| formula | space group | functional | cell volume per atom [Å^3/atom] | experimental value |
|---|---|---|---|---|
| Ba3CuU2S9 | Cm | r2SCAN+rVV10 | 25.3 | - |
| La5Co2Zn | I4/mcm | r2SCAN meta-GGA | 27.0 | - |
| S4SiTlY | P2_12_12_1 | r2SCAN+rVV10 | 24.3 | - |
| GaIn4IrY | P4/mmm | r2SCAN meta-GGA | 22.1 | - |
| Bi3PdSr3 | C2/m | r2SCAN+rVV10 | 32.0 | - |
| BeCl5Tl3 | I4/mcm | r2SCAN+rVV10 | 26.1 | - |
| MnTe2Y6 | P-62m | r2SCAN+rVV10 | 27.5 | - |
| AgAsCa | P6_3/mmc | r2SCAN meta-GGA | 22.4 | AgAsCa (P-62m): volume = 21.32 Å³/atom (diffraction) |
| La5Zn | P4/mmm | r2SCAN meta-GGA | 34.5 | - |
| Hf2ZrFe2Pd2As4 | Pm | r2SCAN meta-GGA | 17.4 | - |
| Ag2As2GeSiZr2 | P-4m2 | r2SCAN meta-GGA | 18.2 | - |
| Bi2PdSc6 | P-62m | r2SCAN meta-GGA | 23.5 | - |